Calculated properties

With PBEsol, we obtain for Nb2CN [R-3m, rhombohedral] (remark: doubtful: it includes the strain energy of another functional's geometry) a ΔE vs. P4/mmm order of -31.27 meV atom⁻¹. Calculations on CoAgSi2 [Pmn21, orthorhombic] (P = 6 GPa) with MACE-MPA-0 (machine-learned potential) (remark: doubtful: it relaxed to a cell whose proportions differ from the given one's by over 8%) yield an atomic volume of 13.6 Å³ per atom. Calculations on GeBiGaS4 [I-4m2, tetragonal] with LDA yield a density of 5.520 g cm⁻³, a mean NN distance of 2.551 Å, a unit cell dimension a of 5.323 Å, a cell length c of 10.18 Å and an avg. NN distance at the Ga site (6 neighbors) of 2.576 Å. Calculations on rubidium bromide [Fm-3m, cubic] (keeping the KBr lattice) with PBE0 yield a theoretical energy gap of 6.47 eV. Measurements on unstrained RbBr (Fm-3m) find a band gap of 7.5 eV (at an uncertain temperature). Calculations on MnFeGe2 [P6/mmm, hexagonal] (under biaxial strain of +1% in the (0001) plane, other dimensions fixed) with PBE yield a net magnetic moment μ of 0.74 μB/atom. With PBE, we obtain for Re2FeCu [Pmm2, orthorhombic] (-2.4% [001] uniaxial strain) an atomic volume of 13.3 Å³ per atom. With PBE, we obtain for Sr2ZrSnO6 [I4/m] an effective mass of electrons of 0.49 mₑ. With HSE06@PBE, we obtain for GeSi5N8 [I-4] (+1.5% uniaxial strain along [110], other dimensions held) a theoretical energy gap of 5.11 eV. Calculations on hexagonal BaZrSe3 [P63/mmc] with PET-OMAD-S (machine-learned potential) yield an atomic volume of 27.3 Å³ per atom. Calculations on PbSiGe2 [P-4m2] (+4.5% shear strain between [100] and [001]) with PBEsol yield a DOS near E_F (about ±0.2 eV) of 0.100 states/eV per atom, an E_strain of 5.943 meV atom⁻¹ and a shear stress of 1.670 GPa. With PBE, we obtain for antiperovskite MgCCo3 a theoretical energy gap of 0.00 eV. With PBE+U, we obtain for Sr2CrFeO5 [Fmm2, orthorhombic] a net magnetic moment μ of 0.00 μB/atom. With PBE, we obtain for Ta4MoWCo2 [P4/mmm, tetragonal] (+0.75% (110) biaxial strain) an atomic volume of 15.9 Å³ per atom. Calculations on MgAg2 [Immm] with LDA yield a longest Mg bond length in the first coordination shell of 3.039 Å. With r2SCAN, we obtain for cubic perovskite barium titanate (Imma input cell, applied pressure 4 GPa) a K_0 of 199 GPa. When BaTiO3 (cubic perovskite, Pm-3m) at ambient pressure is measured, the bulk modulus is 200 GPa. With PBEsol, we obtain for TaVS5 [I4mm] (at 4 GPa) a unit cell dimension a of 6.245 Å, a cell length c of 10.28 Å, a density of 3.247 g cm⁻³, a mean NN distance of 2.165 Å, a smallest first-neighbour distance of vanadium of 2.096 Å and a longest V bond length in the first coordination shell of 2.190 Å.